First-principles data

Within PBE, CuInO₂ in #99 is found to have a length of lattice vector a of 4.012 Å, a density of 6.536 g/cm3 and an average nearest-neighbor distance of 2.077 Å.
Within PBE, ordered ZnS₀.₅Se₀.₅ in #115 is found to have a length of lattice vector a of 3.956 Å, a lattice constant c of 11.16 Å, a density of 4.596 g/cm3 and an average nearest-neighbor distance of 2.410 Å.
Within PBE, In₃Ga₂AlN₆ in #8 (ε_[001] = +0.5%, uniaxial) is found to have a length of lattice vector a of 12.42 Å, a b lattice parameter of 3.366 Å, a lattice constant c of 8.114 Å, a density of 6.031 g/cm3, an average nearest-neighbor distance of 2.017 Å and a shortest N–neighbor distance in the first coordination shell of 1.911 Å.
Within PBE, Pt₄Ni₄GeSi₇ in #6 (-3.6% biaxial strain parallel to (001)) is found to have a length of lattice vector a of 7.701 Å, a b lattice parameter of 3.390 Å, a lattice constant c of 8.260 Å, a density of 9.924 g/cm3, an average nearest-neighbor distance of 2.337 Å and a shortest Ge–neighbor distance in the first coordination shell of 2.362 Å.
Within PBE+U, Na₄Ti₃Cr₂O₁₂ in #1 is found to have a length of lattice vector a of 5.327 Å, a b lattice parameter of 5.346 Å and a lattice constant c of 9.619 Å.
orthorhombic BaTiO₃ (-1% biaxial strain parallel to (001)) was studied in PBE, where its length of lattice vector a equals 3.932 Å, its b lattice parameter equals 5.716 Å, its lattice constant c equals 5.850 Å, its density equals 5.890 g/cm3, its average nearest-neighbor distance equals 2.063 Å and its shortest Ba–neighbor distance in the first coordination shell equals 2.783 Å. When BaTiO3 (Amm2) is measured, a = 3.986, b = 5.674, c = 5.69 Å (diffraction, on the paper's own axes). When unstrained BaTiO3 (perovskite, P4mm) is measured, the density is 6.02 g/cm³.
Ge2BiSbTe5 in R3m was studied in rev-vdW-DF2, where its length of lattice vector a equals 4.262 Å, its lattice constant c equals 53.65 Å, its density equals 6.575 g/cm3, its average nearest-neighbor distance equals 2.974 Å, its shortest Ge–neighbor distance in the first coordination shell equals 2.840 Å and its first-shell Ge bond distance (max.) equals 2.848 Å.
Within PBEsol, ordered In₀.₄Ga₀.₆N in #5 is found to have a length of lattice vector a of 10.41 Å, a b lattice parameter of 4.696 Å, a lattice constant c of 7.373 Å, a density of 6.574 g/cm3, an average nearest-neighbor distance of 1.990 Å and a β (conventional cell) of 134.5 deg.
SnSiO4 in Cmmm (+0.5% biaxial strain in the (010) plane) was studied in PBEsol, where its length of lattice vector a equals 6.311 Å, its b lattice parameter equals 6.429 Å, its lattice constant c equals 2.972 Å, its density equals 5.806 g/cm3, its average nearest-neighbor distance equals 1.848 Å and its shortest Sn–neighbor distance in the first coordination shell equals 2.031 Å.
MoSeS in #164 was studied in PBE+D3(BJ), where its length of lattice vector a equals 3.212 Å, its lattice constant c equals 12.41 Å, its density equals 6.200 g/cm3, its average nearest-neighbor distance equals 2.444 Å, its shortest Se–neighbor distance in the first coordination shell equals 2.523 Å and its first-shell Se bond distance (max.) equals 2.523 Å.
Within PBEsol, fcc Tl is found to have a length of lattice vector a of 4.844 Å, a density of 11.94 g/cm3 and an average nearest-neighbor distance of 3.425 Å. In the lab, Tl (hcp, P63/mmc) shows a density of 11.85 g/cm³ (298 K).
Within PBE+D3(BJ), PdTa₂S₂Se₄ in #12 (-1% biaxial strain parallel to (010)) is found to have a length of lattice vector a of 11.94 Å, a b lattice parameter of 3.324 Å, a lattice constant c of 10.29 Å, a density of 7.755 g/cm3, an average nearest-neighbor distance of 2.463 Å and a shortest Ta–neighbor distance in the first coordination shell of 2.476 Å.
ordered Hg₀.₅Zn₀.₅Te in #160 was studied in PBEsol, where its length of lattice vector a equals 4.448 Å, its lattice constant c equals 21.85 Å, its density equals 6.937 g/cm3 and its average nearest-neighbor distance equals 2.681 Å.
InS in #12 (P = 1.5 GPa) was studied in PBE+D3(BJ) (remark: doubtful: a label or description may not fit the structure that was computed), where its length of lattice vector a equals 11.77 Å, its b lattice parameter equals 3.930 Å and its lattice constant c equals 3.930 Å.
Within PBE, PtNi5Al2 in R-3m (at 4 GPa) is found to have a length of lattice vector a of 4.053 Å, a lattice constant c of 20.03 Å, a density of 9.488 g/cm3, an average nearest-neighbor distance of 2.422 Å, a shortest Ni–neighbor distance in the first coordination shell of 2.363 Å and a first-shell Ni bond distance (max.) of 3.045 Å.
KRu₄O₈ in #87 (ε_[001] = +1%, uniaxial) was studied in PBE, where its length of lattice vector a equals 9.906 Å, its lattice constant c equals 3.196 Å, its density equals 6.050 g/cm3, its average nearest-neighbor distance equals 2.041 Å, its shortest Ru–neighbor distance in the first coordination shell equals 1.934 Å and its first-shell Ru bond distance (max.) equals 2.065 Å. Measurements on unstrained KRu4O8 (I4/m) find a = 9.86, c = 3.135 Å (powder, X-ray diffraction).
Within PBEsol, HfVO₄ in #7 (+1.5% biaxial strain parallel to (010)) is found to have a length of lattice vector a of 4.967 Å, a b lattice parameter of 4.775 Å, a lattice constant c of 5.378 Å, a density of 7.689 g/cm3, an average nearest-neighbor distance of 1.906 Å and a shortest Hf–neighbor distance in the first coordination shell of 2.022 Å.
Within PBE, Y₃Co₆Sn₅ in #71 is found to have a length of lattice vector a of 4.298 Å, a b lattice parameter of 9.718 Å and a lattice constant c of 12.38 Å.
Within PBE, LuNi₂B₂C in #139 (P = 6 GPa) is found to have a length of lattice vector a of 3.437 Å, a lattice constant c of 10.45 Å, a density of 8.769 g/cm3, an average nearest-neighbor distance of 1.832 Å, a shortest C–neighbor distance in the first coordination shell of 1.483 Å and a first-shell C bond distance (max.) of 1.483 Å. Experimentally, LuNi2B2C (I4/mmm) at ambient pressure has a = 3.464, c = 10.631 Å (diffraction).
Within PBE, Er₂La₃Mn₂ in #15 is found to have a length of lattice vector a of 16.53 Å, a b lattice parameter of 6.658 Å, a lattice constant c of 7.180 Å and a β (conventional cell) of 97.10 deg.
Within PBEsol, Au is found to have a length of lattice vector a of 4.080 Å, a density of 19.27 g/cm3 and an average nearest-neighbor distance of 2.885 Å. Experimentally, it has a = 4.072 Å (293 K, diffraction) and a density of 19.32 g/cm³ (fcc, 273 K).
Within PBEsol, CoNi₃Ge₄ in #6 (ε_[001] = -1%, uniaxial) is found to have a length of lattice vector a of 5.313 Å, a b lattice parameter of 3.403 Å, a lattice constant c of 5.743 Å, a density of 8.405 g/cm3, an average nearest-neighbor distance of 2.316 Å and a shortest Ni–neighbor distance in the first coordination shell of 2.307 Å.
Within LDA, Hg4Te3Se in P-43m is found to have a length of lattice vector a of 6.364 Å, a density of 8.143 g/cm3, an average nearest-neighbor distance of 2.714 Å, a shortest Se–neighbor distance in the first coordination shell of 2.671 Å and a first-shell Se bond distance (max.) of 2.671 Å.
Within r2SCAN, LuNbO4 in P-4m2 (at 2.5 GPa) is found to have a length of lattice vector a of 3.539 Å, a lattice constant c of 5.302 Å, a density of 8.297 g/cm3, an average nearest-neighbor distance of 2.069 Å, a shortest O–neighbor distance in the first coordination shell of 2.004 Å and a first-shell O bond distance (max.) of 2.556 Å.
ordered Sn₀.₅Ge₀.₅Te in #160 was studied in LDA, where its length of lattice vector a equals 4.257 Å, its lattice constant c equals 21.10 Å, its density equals 6.720 g/cm3 and its average nearest-neighbor distance equals 2.953 Å.
Within PBE, ErTiFe11C in Imm2 is found to have a length of lattice vector a of 4.798 Å, a b lattice parameter of 8.530 Å and a lattice constant c of 8.473 Å.
Within PBE+D3(BJ), GaTaAs₂I₂ in #6 (P = 1 GPa) is found to have a length of lattice vector a of 5.983 Å, a b lattice parameter of 3.715 Å, a lattice constant c of 6.720 Å, a density of 7.281 g/cm3, an average nearest-neighbor distance of 2.653 Å and an average first-shell bond length around the I site of 2.933 Å.
Within PBE, Ga₃Ge in #194 is found to have a length of lattice vector a of 5.978 Å, a lattice constant c of 4.929 Å, a density of 6.136 g/cm3 and an average nearest-neighbor distance of 2.977 Å.
Within PBE+U, Hg₂MnNiF₁₀ in #14 is found to have a length of lattice vector a of 7.666 Å, a b lattice parameter of 6.709 Å, a lattice constant c of 8.952 Å and a β (conventional cell) of 119.1 deg.
Within PBEsol, Sn₂HfTiO₆ in #107 (P = 8 GPa) is found to have a length of lattice vector a of 5.530 Å, a lattice constant c of 8.155 Å, a density of 7.455 g/cm3, an average nearest-neighbor distance of 2.000 Å, a shortest O–neighbor distance in the first coordination shell of 1.800 Å and a first-shell O bond distance (max.) of 2.045 Å.
MgZnO2 in P3m1 was studied in PBE, where its length of lattice vector a equals 3.298 Å, its lattice constant c equals 20.87 Å, its density equals 4.112 g/cm3 and its average nearest-neighbor distance equals 1.996 Å.
tetragonal Ru₂Si₃ in #116 was studied in PBEsol, where its length of lattice vector a equals 5.550 Å, its lattice constant c equals 8.845 Å, its density equals 6.981 g/cm3 and its average nearest-neighbor distance equals 2.320 Å. When Ru2Si3 (P-4c2) is measured, a = 5.52 Å (tetragonal) and the density is 6.96 g/cm³ (tetragonal, 300 K).